First-principles data

Q: What does DFT-r2SCAN give for Ti2Co6B (Fm-3m)?
A: The atomic volume is 10.8 A^3/atom.

Q: What does DFT-r2SCAN give for PtHg5 (P-62m) (remark: doubtful: it relaxed to a cell whose proportions differ from the given one's by over 8%)?
A: The atomic volume is 21.7 A^3/atom.

Task: estimate the DFT-r2SCAN result for La2Rh4FeAs3 (P-4m2).
Answer: atomic volume 18.3 A^3/atom

Q: What does r²SCAN+D3(BJ) give for ZrPtS4 (P-1)?
A: The atomic volume is 21.2 A^3/atom.

Task: estimate the PET-OMAD-S (machine-learned potential) result for LuRuZn4 (F-43m).
Answer: atomic volume 14.7 A^3/atom

Task: estimate the DFT-PBEsol result for PbNb2O6 (Pmma).
Answer: atomic volume 14.2 A^3/atom
In experiments on PbNb2O6 (R3m), the volume is 13.62 Å³/atom (diffraction).

Q: What does DFT-PBEsol give for Co4Pd5In (P4/mmm)?
A: The atomic volume is 13.6 A^3/atom.

Task: estimate the DFT-PBEsol result for ordered Sn0.25Ge0.5Si0.25Se2 (P-4) ((100) biaxial strain, ε = +0.5%).
Answer: atomic volume 27.7 A^3/atom

Task: estimate the PET-OMat-S (machine-learned potential) result for Zr6MnSn2 (P-62m) (at 6 GPa).
Answer: atomic volume 20.5 A^3/atom

Task: estimate the r²SCAN+D3(BJ)-ATM result for TaTiW2Mo2 (I4/mmm).
Answer: atomic volume 15.9 A^3/atom

Q: What does EAM (force field) give for TiNiCo2 (P4/mmm)?
A: The atomic volume is 12.5 A^3/atom.

Q: What does PET-OMat-S (machine-learned potential) give for Ag5CoAl4 (P4/mmm)?
A: The atomic volume is 16.3 A^3/atom.

Task: estimate the MACE-MPA-0 (machine-learned potential) result for FePd (Pm-3m) (remark: not the ground state).
Answer: atomic volume 14.4 A^3/atom

Q: What does DFT-r2SCAN give for Zr4TiC4 (I4/m)?
A: The atomic volume is 14.0 A^3/atom.

Q: What does DFT-r2SCAN give for La3YLu2O9 (P3m1)?
A: The atomic volume is 14.7 A^3/atom.

Task: estimate the DFT-PBEsol result for PdAu3Sn6 (P3m1) ((0001) biaxial strain, ε = -2.4%).
Answer: atomic volume 22.6 A^3/atom

Task: estimate the DFT-PBEsol result for Ba6Ni5O15 (R32) (at 6 GPa).
Answer: atomic volume 12.9 A^3/atom

Task: estimate the DFT-r2SCAN result for HfVMo2N4 (P3m1) ((0001) biaxial strain, ε = +0.5%).
Answer: atomic volume 10.2 A^3/atom

Task: estimate the DFT-r2SCAN result for Sn2Ge2Si3 (R3m) ((0001) biaxial strain, ε = -0.8%).
Answer: atomic volume 24.5 A^3/atom

Task: estimate the DFT-PBEsol result for LaGaAsBi (C222_1) (at p = 0.5 GPa).
Answer: atomic volume 25.6 A^3/atom

Task: estimate the DFT-PBEsol result for anti-Ruddlesden–Popper Ca4Bi2O.
Answer: atomic volume 25.8 A^3/atom

Task: estimate the Hartree-Fock result for CsHF2 (P6_3/mmc).
Answer: atomic volume 25.4 A^3/atom

Q: What does DFT-PBEsol give for Ti2HfVN4 (R3m) ((0001) biaxial strain, ε = +3%)?
A: The atomic volume is 10.0 A^3/atom.

Task: estimate the PBEsol+D3(BJ) result for BaCuPSe4 (I-4).
Answer: atomic volume 27.2 A^3/atom

Q: What does LAK give for ZrIr2Au (P4/mmm)?
A: The atomic volume is 16.8 A^3/atom.

Task: estimate the DFT-PBEsol result for Ta4Fe5Ge (P4/mmm).
Answer: atomic volume 13.4 A^3/atom

Task: estimate the DFT-PBEsol result for V5CuC2 (Immm).
Answer: atomic volume 10.9 A^3/atom

Q: What does optPBE-vdW give for Pd2AgSb (P4/mmm)?
A: The atomic volume is 18.0 A^3/atom.

Task: estimate the r²SCAN+D3(BJ) result for VZrPt2S8 (P3m1) (at p = 1 GPa).
Answer: atomic volume 18.8 A^3/atom

Task: estimate the PET-MAD-S 1.6+D3(BJ) (machine-learned potential) result for KInI3 (R3).
Answer: atomic volume 42.4 A^3/atom

Task: estimate the MACE-MPA-0 (machine-learned potential) result for Co4Ga (I4/m).
Answer: atomic volume 11.5 A^3/atom

Q: What does DFT-r2SCAN give for Pt2NiAgCo8 (P2/m)?
A: The atomic volume is 12.3 A^3/atom.